formula & space group & system & method & remark & result & measured \\
\hline
YAuCuIn & - & (110) film, about 10 Å thick, with Cd for the outermost Au & PBEsol & - & density of states N(E) averaged over approximately E$_F$ ± 0.2 eV 0.584 states/eV per atom & - \\
CuScMg$_2$ & I4/mmm & - & HSE06 & - & density of states N(E) averaged over approximately E$_F$ ± 0.2 eV 0.570 states/eV per atom & - \\
GaFe$_3$Si$_2$ & P6/mmm & neutral antisite Ga on the Si sublattice, 36 atoms/cell & r2SCAN & - & density of states N(E) averaged over approximately E$_F$ ± 0.4 eV 0.418 states/eV per atom; spin polarization around the Fermi energy -22.37 %; net spin magnetisation per cell 30.9 μB; highest spin magnetic moment among all atomic sites 1.942 μB & - \\
TaMo3S6Se2 & P-6m2 & I substituting for Se, 1 in 8 & MS-B86bl & doubtful: it includes the strain energy of another functional's geometry & substitution energy E$_{sub}$ 0.7 eV & - \\
GaNiRh$_2$Sc$_4$ & R-3m & - & r2SCAN & - & density of states N(E) averaged over approximately E$_F$ ± 0.2 eV 0.547 states/eV per atom & - \\
Pb2SSe & I41/amd & (110) surface, 4.2 Å film & r2SCAN & - & surface energy per unit area 0.2 J m⁻² & - \\
HfIrPtNi & Pmmm & Au substituting for Pt, 1 in 8 & PBEsol & - & density of states N(E) averaged over approximately E$_F$ ± 0.4 eV 0.637 states/eV per atom; net spin magnetisation per cell 0.000 μB; highest spin magnetic moment among all atomic sites 0.000 μB & - \\
Al$_{12}$MoNb$_2$ & Cm & - & PBEsol & - & density of states N(E) averaged over approximately E$_F$ ± 0.4 eV 0.460 states/eV per atom; formation energy referenced to the Cm phases of MoAl$_4$ and NbAl$_4$ 6.165 meV per atom & - \\
InCo$_4$S$_8$ & F-43m & (001) slab, 9.6 Å slab & r2SCAN & - & electron work function 5.7 eV & - \\
InCuAgAu$_2$ & R3m & (11-20) slab, 8.9 Å slab & r2SCAN & doubtful & density of states N(E) averaged over approximately E$_F$ ± 0.2 eV 0.331 states/eV per atom & - \\
In4AlAs5 & I-4 & - & r2SCAN & - & lattice parameter along the a axis 9.509 Å; c 6.019 Å; density 5.253 g/cm3; mean nearest-neighbour distance 2.550 Å; shortest interatomic distance 2.468 Å & - \\
Ni$_4$Co$_5$Rh & P1 & Pd-on-Ni substitution (site 2 of 4), sublattice concentration 1/12 & LDA & - & density of states N(E) averaged over approximately E$_F$ ± 0.4 eV 1.323 states/eV per atom; spin polarization around the Fermi energy -47.09 %; net spin magnetisation per cell 34.19 μB; highest spin magnetic moment among all atomic sites 1.689 μB & - \\
SrTiPt2Al & I-4m2 & Hg substituting for Al, 1 in 5 & PET-MAD-S 1.6 (machine-learned potential) & - & substitution energy E$_{sub}$ 1.4 eV & - \\
CoC$_4$N$_6$ & Pnnm & - & PBEsol & - & highest spin magnetic moment among all atomic sites 0.833 μB & ordered moment 2.67 μB (for Co, neutron powder diffraction) \\
ScAlN2 & P4/nmm & (101) surface, 11.5 Å film & PBEsol & - & surface energy per unit area 3.0 J m⁻² & - \\
Y2HfIr3 & P4/mmm & - & OFR2 & - & density of states N(E) averaged over approximately E$_F$ ± 0.4 eV 0.506 states/eV per atom & - \\